r²SCAN predicts that KPdAlF6 (P312) has a net spin moment of 0.00 μ_B/atom.

r²SCAN predicts that La2CoGe2 (C2/m) has a net spin moment of 0.00 μ_B/atom.

r²SCAN predicts that Cu5(SeO3)4Cl2 (P21/c) has a net spin moment of 0.00 μ_B/atom.

r2SCAN+rVV10 predicts that HfVSe4 (C2/m) has a net spin moment of 0.19 μ_B/atom.

r2SCAN+U+rVV10 gives CrPaCl6 (C2/m) a net spin moment of 0.62 μ_B/atom.

r²SCAN predicts that La9Y2Sc (P4/mmm) has a net spin moment of 0.00 μ_B/atom.

r²SCAN predicts that Fe4Rh2GaSi (P-4m2) has a net spin moment of 1.33 μ_B/atom.

r²SCAN predicts that NbVSnC (P-3m1) has a net spin moment of 0.00 μ_B/atom.

r²SCAN gives Fe2NiGa (I4/mmm) a net spin moment of 1.39 μ_B/atom. When Fe2NiGa (inverse Heusler, Hg2CuTi type, F-43m) is measured, the saturation moment per atom is 1.222 μB (SQUID magnetometry).

r²SCAN predicts that Hg-1212 (Hg1212) has a net spin moment of 0.00 μ_B/atom.

r²SCAN predicts that Co3Ni (P21/m) has a net spin moment of 1.51 μ_B/atom.

r²SCAN gives Sc2MoMn (P4mm) a net spin moment of 0.43 μ_B/atom.

r2SCAN+rVV10 predicts that Cu3WTe4 (P-43m) has a net spin moment of 0.11 μ_B/atom.

r²SCAN gives Sc6CoRh5 (Cmmm) a net spin moment of 0.04 μ_B/atom.

r²SCAN predicts that Zr3Fe2Cu2P4 (P-3m1) has a net spin moment of 0.00 μ_B/atom.

r2SCAN+U gives Ag2CuCoF6 (P21/c) a net spin moment of 0.20 μ_B/atom.

r²SCAN gives Sc6ZrSn (P4/mmm) a net spin moment of 0.00 μ_B/atom.

r2SCAN+rVV10 predicts that Tl3USn2Se6 (C2/m) has a net spin moment of 0.00 μ_B/atom.

r2SCAN+rVV10 predicts that Hg2IrBr8 (C2/m) has a net spin moment of 0.00 μ_B/atom.

r²SCAN predicts that MgCo2Ga2 (P4/mbm) has a net spin moment of 0.00 μ_B/atom.

r2SCAN+rVV10 predicts that Co2Se2ICl (Pmm2) has a net spin moment of 0.00 μ_B/atom.

r2SCAN+U gives CuMnTeO6 (P42nm) a net spin moment of 0.22 μ_B/atom.

r2SCAN+U+rVV10 predicts that Li2TlCrBr6 (R3) has a net spin moment of 0.30 μ_B/atom.

r²SCAN gives CaPa2F11 (Ibam) a net spin moment of 0.07 μ_B/atom.